{"compound": "Zn6S5Te", "space_group": "Cm", "system": "+2% uniaxial strain along [100]", "method": "PET-OMAD-S (machine-learned potential)", "strain energy [meV per atom]": 2.119, "uniaxial stress (tension positive) [GPa]": 1.699}
{"compound": "Pd₃Bi₂AlI₂", "space_group": "I4̄m2", "method": "PBE+D3(BJ)", "unit-cell edge length a [Å]": 3.753, "unit cell dimension c [Å]": 27.86, "mass per unit volume [g/cc]": 8.617, "mean nearest-neighbor separation [Å]": 2.834}
{"compound": "Pb2Mn2PAs", "space_group": "Pmm2", "method": "MACE-MPA-0 (machine-learned potential)", "remark": "doubtful: it relaxed to a cell whose proportions differ from the given one's by over 8%; without LO-TO splitting", "ω_max(Γ) [cm^-1]": 293}
{"compound": "Be₃ZnO₄", "space_group": "Amm2", "method": "MACE-MPA-0 (machine-learned potential)", "incompressibility [GPa]": 158}
{"compound": "ordered In₀.₅Ga₁.₅O₃", "space_group": "Cm", "system": "at a pressure of 3 GPa", "method": "DFT (PBEsol)", "distance from Ga to its farthest first-shell neighbor [Å]": 2.076, "volume change [%]": -7.613}
{"compound": "TiSn₃S₂Se₆", "space_group": "P3m1", "method": "PBE0", "computed bandgap [eV]": 1.5}
{"compound": "ordered Sn₀.₇₅Ge₀.₂₅O", "space_group": "Cm", "method": "DFT (PBEsol)", "average electron effective mass [m_e]": 0.30}
{"compound": "chalcopyrite copper gallium ditelluride", "experimental value": "formation enthalpy -168.2 kJ/mol, or -0.4358 eV/atom", "method": "DFT (PBEsol)", "formation energy from the elements [eV/atom]": -0.2}
{"compound": "BaPbFeBiO₆", "space_group": "F4̄3m", "system": "spins antiparallel between neighbouring (001) planes", "method": "DFT-LDA", "remark": "doubtful: it includes the strain energy of another functional's geometry", "energy difference E − E(FM start) [meV per Fe atom]": -32.62}
{"compound": "hexagonal close-packed nickel", "experimental value": "Ni (fcc, Fm-3m): saturation moment per atom 0.61 μB (0 K)", "method": "rSCAN", "magnetization M [μB per atom]": 0.7}
{"compound": "MnCrF₅", "space_group": "C2/c", "experimental value": "a = 8.586, b = 6.291, c = 7.381 Å (structure determination, on the paper's own axes)", "method": "PBE+U", "unit-cell edge length a [Å]": 8.768, "unit-cell parameter b [Å]": 6.412, "unit cell dimension c [Å]": 7.528, "β (conventional cell) [deg]": 115.5}
{"compound": "MoNbTi₂O₈", "space_group": "C2/m", "system": "at a pressure of 8 GPa", "method": "DFT (PBEsol)", "computed bandgap [eV]": 0.0}
{"compound": "ordered Ga₂Se₁.₅Te₁.₅", "system": "atomically thin sheet, lattice fixed to that of Sb₄Se₃Te₃", "method": "DFT (PBE)", "remark": "doubtful: the gap is so narrow that the bands may be inverted", "average electron effective mass [m_e]": 0.16}
{"compound": "HfNbTi₂O₈", "space_group": "P422", "method": "PET-OMat-S (machine-learned potential)", "cell volume per atom [A^3/atom]": 10}
{"compound": "double perovskite Cs2AgInF6", "space_group": "Fm-3m", "method": "DFT (PBE)", "computed lowest direct band-gap energy E_dir [eV]": 2.104}
{"compound": "In₄Al₄NP₇", "space_group": "Cm", "method": "DFT (PBE)", "mass per unit volume [g/cc]": 3.755, "mean nearest-neighbor separation [Å]": 2.328, "unit-cell edge length a [Å]": 25.97, "unit-cell parameter b [Å]": 3.975, "unit cell dimension c [Å]": 6.866, "β (conventional cell) [deg]": 95.34}
{"compound": "CuCNSe", "space_group": "R3m", "method": "r2SCAN meta-GGA", "direction-averaged hole mass mh (harmonic mean) [m_e]": 0.508}
{"compound": "lanthanum yttriate", "space_group": "P3m1", "method": "PW91+U", "computed bandgap [eV]": 4.1}
{"compound": "Ge₅Si", "space_group": "I4̄m2", "method": "DFT (PBE)", "cell volume per atom [A^3/atom]": 23}
{"compound": "TiRuTe", "space_group": "F4̄3m", "system": "+4.5% (111) biaxial strain, out-of-plane dimension fixed", "method": "r2SCAN meta-GGA", "remark": "doubtful", "average electron effective mass [m_e]": 0.73}
{"compound": "8H-zinc(II) sulfide", "system": "uniaxially strained by +2% along [0001]", "experimental value": "unstrained ZnS (8-layer polytype, P63mc): volume 19.71 Å³/atom (diffraction)", "method": "r2SCAN meta-GGA", "cell volume per atom [A^3/atom]": 20}
{"compound": "ordered Ge₀.₅Si₀.₅O₂", "space_group": "C2", "system": "ε_biax = +1.6% in the (001) plane", "method": "DFT (PBEsol)", "strain energy [meV per atom]": 1.179, "average in-plane stress (σxx + σyy)/2 (tensile > 0) [GPa]": 1.022}
{"compound": "ordered Al₀.₅Ga₀.₅", "space_group": "P4/mmm", "system": "at a pressure of 6 GPa", "method": "DFT (PBE)", "remark": "doubtful", "density of states within about 0.2 eV of the Fermi energy [states/eV per atom]": 0.358}
{"compound": "MoNiSi", "space_group": "F-43m", "method": "DFT-LDA", "formation energy from the elements [eV/atom]": 0.0}
{"compound": "In4GaAs2Sb3", "space_group": "R3m", "method": "DFT (PBE)", "remark": "doubtful: it includes the strain energy of another functional's geometry", "formation energy from the elements [eV/atom]": -0.1}
{"compound": "AsNbO₄", "space_group": "Pna2₁", "method": "revPBE", "average electron effective mass [m_e]": 3.13}
{"compound": "Y₃AlO₆", "space_group": "R3", "method": "HSE06@PBE", "computed bandgap [eV]": 6.4}
{"compound": "Cd2SSe", "space_group": "R3m", "method": "PET-OMAD-S (machine-learned potential)", "elastic stiffness constant C44 [GPa]": 12.82, "Poisson's ratio νH in the Hill approximation": 0.373, "longitudinal sound velocity vl (polycrystalline) [km/s]": 3.776, "vt (polycrystal) [km/s]": 1.698, "Debye temperature from elastic constants [K]": 191.6}
{"compound": "thorium(IV) carbide", "space_group": "Fm3̄m", "system": "lattice fixed to that of ThN", "method": "r2SCAN meta-GGA", "mean nearest-neighbor separation [Å]": 2.585, "average nearest-neighbor distance at the 6-coordinate C site [Å]": 2.585}
{"compound": "ordered NiSi₀.₅Ge₀.₅", "space_group": "Pmc2₁", "method": "DFT (PBEsol)", "cell volume per atom [A^3/atom]": 12}
{"compound": "Ta₃Co₅B₂", "space_group": "P4/mbm", "method": "DFT (PBE)", "formation energy from the elements [eV/atom]": -0.4}
{"compound": "anatase titanium(IV) oxide", "experimental value": "volume 12.01 Å³/atom (diffraction)", "method": "DFT (PBEsol)", "cell volume per atom [A^3/atom]": 11}